First-principles data

Crystal & Symmetry & Functional & Result & observed \\
\hline
Bi2PtO2Br4 & C2/m & HSE06 & calculated least direct gap 2.29 eV & - \\
CrF$_2$ & P4$_2$/mnm, No. 136 & r²SCAN & volume 13.8 Å³ per atom & CrF2 (P21/c): volume 12.96 Å³/atom (diffraction) \\
Ni$_2$TaGa & Fm$\bar{3}$m, No. 225 & PBE & shear modulus 41 GPa; Young's modulus 116 GPa & - \\
Cs$_3$Cl$_4$ & I4/mmm, No. 139 & PBE & volume 49.8 Å³ per atom & - \\